{"formula": "tetragonal MgTiCu2", "sg": "P4/mmm, tetragonal", "xc": "DFT-r2SCAN", "computed band gap Eg [eV]": 0.0}
{"formula": "tetragonal Rb2TcOF4", "sg": "P4/mmm, tetragonal", "xc": "DFT-r2SCAN", "mean atomic volume [Å3/atom]": 19}
{"formula": "hexagonal ZnTe", "sg": "P6_422, hexagonal", "xc": "HSEsol", "net magnetic moment μ [μ_B/atom]": 0.0}
{"formula": "Dy2O2IBr", "sg": "Pmma", "xc": "DFT-PBE", "mean atomic volume [Å3/atom]": 26}
{"formula": "cubic RaTe", "sg": "Pm-3m, cubic", "xc": "HSEsol", "computed band gap Eg [eV]": 1.7}
{"formula": "rhombohedral MnMoI6", "sg": "R3, rhombohedral", "xc": "r2SCAN+U+rVV10", "calculated density [g/cm^3]": 5.36, "ΔE vs. competing phases [meV per atom]": 54, "DOS at the Fermi level [per eV per atom]": 0.76}
{"formula": "monoclinic PaIrSe4", "sg": "P2/m, monoclinic", "xc": "DFT-r2SCAN", "net magnetic moment μ [μ_B/atom]": 0.0}
{"formula": "Gd2Mn2C3", "sg": "C2/m", "xc": "DFT-r2SCAN", "calculated density [g/cm^3]": 8.02, "ΔE vs. competing phases [meV per atom]": 31, "E_coh [eV atom⁻¹]": 5.62, "DOS at the Fermi level [per eV per atom]": 0.23}
{"formula": "orthorhombic TaNiIr2", "sg": "Cmcm, orthorhombic", "xc": "DFT-r2SCAN", "compression modulus [GPa]": 306}
{"formula": "tetragonal CsFeO2", "sg": "I-42d, tetragonal", "case": "transition: Néel", "xc": "DFT-r2SCAN", "energy cost of spin disorder [meV per spin]": 231, "ratio of spin-disordered to spin-ordered local moment magnitude [%]": 103, "pressure change on spin disordering [GPa]": 1.4}
{"formula": "orthorhombic KBaMg3As3", "sg": "Pmmn, orthorhombic", "xc": "r2SCAN+rVV10", "mean atomic volume [Å3/atom]": 27}
{"formula": "orthorhombic RbFeO2", "sg": "Ima2, orthorhombic", "xc": "r2SCAN+U+rVV10", "mean atomic volume [Å3/atom]": 17, "measured": "RbFeO2 (Pbca): volume = 16.86 Å³/atom (298 K, diffraction)"}
{"formula": "LiCu3S2", "sg": "P21", "xc": "DFT-r2SCAN", "net magnetic moment μ [μ_B/atom]": 0.0}
{"formula": "rhombohedral LaRhTe", "sg": "R3m, rhombohedral", "xc": "DFT-r2SCAN", "calculated density [g/cm^3]": 8.15, "ΔE vs. competing phases [meV per atom]": 25, "E_coh [eV atom⁻¹]": 5.15}
{"formula": "Li2CdGeSe4", "sg": "Pmn21", "xc": "HSEsol", "mean atomic volume [Å3/atom]": 24}
{"formula": "monoclinic BiThOF5", "sg": "P2_1/m, monoclinic", "xc": "DD-r2SCANH with spin-orbit coupling", "computed band gap Eg [eV]": 6.3}
{"formula": "CrB-type SrGe", "sg": "Cmcm", "xc": "DFT-PBE", "mean atomic volume [Å3/atom]": 29, "measured": "volume = 28.46 Å³/atom (diffraction)"}
{"formula": "trigonal PbTiMoO6", "sg": "P312, trigonal", "xc": "DFT-r2SCAN", "calculated density [g/cm^3]": 6.05, "E_coh [eV atom⁻¹]": 5.70}
{"formula": "orthorhombic Li3FeN2", "sg": "Ibam, orthorhombic", "xc": "DFT-r2SCAN", "mean atomic volume [Å3/atom]": 9}
{"formula": "cubic Li2BeF4", "sg": "Fd-3m, cubic", "xc": "r2SCAN+rVV10", "mean atomic volume [Å3/atom]": 8, "measured": "Li2BeF4 (R-3): volume = 10.82 Å³/atom (diffraction)"}
{"formula": "LuMg2", "sg": "Fd-3m", "xc": "DFT-r2SCAN", "mean atomic volume [Å3/atom]": 25}
{"formula": "HgBrCl", "sg": "Pnma", "xc": "rev-vdW-DF2", "calculated density [g/cm^3]": 5.87, "ΔE vs. competing phases [meV per atom]": 8, "measured": "HgBrCl (phase not stated): density = 5.72 g/cm³"}
{"formula": "monoclinic As2O5", "sg": "C2/c, monoclinic", "xc": "DFT-HSE06", "computed smallest valence-to-conduction band separation at the same k-point [eV]": 3.89}
{"formula": "TaO2Cl", "sg": "Pnma", "xc": "DFT-HSE06", "computed band gap Eg [eV]": 4.0}
{"formula": "triclinic CuVF6", "sg": "P-1, triclinic", "xc": "DFT-r2SCAN", "computed band gap Eg [eV]": 0.6}
{"formula": "rhombohedral Rb2BaCr2O8", "sg": "R-3m, rhombohedral", "xc": "DFT-r2SCAN", "calculated density [g/cm^3]": 4.16, "ΔE vs. competing phases [meV per atom]": -14, "E_coh [eV atom⁻¹]": 4.92}
{"formula": "triclinic (SeOCl2)2(Cl2)", "sg": "P-1, triclinic", "xc": "r2SCAN+D4", "remark": "without LO-TO splitting", "highest optical phonon frequency at Γ [cm-1]": 946}
{"formula": "Fe2Pt2Al", "sg": "I4/mmm", "xc": "DFT-r2SCAN", "mean atomic volume [Å3/atom]": 14}
{"formula": "LiCaP7", "sg": "P213", "xc": "DFT-HSE06", "computed band gap Eg [eV]": 3.3}
{"formula": "monoclinic EuYTiO5", "sg": "P2_1/m, monoclinic", "case": "temperature: 300", "xc": "PET-OMat, anharmonic (SCPH), static frequency at 300 K, on a structure that the potential relaxed and DFT didn't", "lowest static optical phonon frequency at Γ (SCPH, ML potential, 300 K) [cm-1]": 59}
{"formula": "hexagonal GdHg6In", "sg": "P6_3/mmc, hexagonal", "xc": "DFT-r2SCAN", "mean atomic volume [Å3/atom]": 25}
{"formula": "FeOF", "sg": "C2", "xc": "r2SCAN+U", "enthalpy of formation [eV atom⁻¹]": -2.0}